Formula, Space group, System, Functional, Result, lab value
Ga6AlN7, #8, -, DD-r2SCANH, calculated widest gap near the Fermi level 3.863 eV; calculated gap between filled and empty levels 3.863 eV, -
Al4C2SSe, #82, "Cl_{Se} center, 1 in 8", DFT-HSE06, substitution energy 1.1 eV, -
In6GaP4As3, #1, "neutral In_{P} center (site 3 of 4), 28-atom cell", DFT-r2SCAN, mean outward shift of the defect site's first shell of neighbours 0.193 Å; largest shift of a host atom 0.321 Å, -
SrSnS2, #8, "(010) slab, 11.7 Å film", DFT-HSE06, calculated band gap 2.1 eV, -
Nb3Mo3CoAl, #146, -, DFT-PBEsol, density of states within about 0.4 eV of the Fermi level 1.048 states/eV per atom; spin polarisation near the Fermi level 0.94 %; largest spin moment on one atom 1.012 μB, -
SrCaSi, #189, -, DFT-r2SCAN, volume 30 Å³/atom, SrCaSi (Pnma): volume = 30.63 Å³/atom (diffraction)
CuHfNS, #166, "(11-20) slab, 3.6 Å film", r2SCAN+D3(BJ)-ATM, calculated band gap 1.0 eV, -
Ba2NiSbO6, #225, -, SCAN, volume 13 Å³/atom, -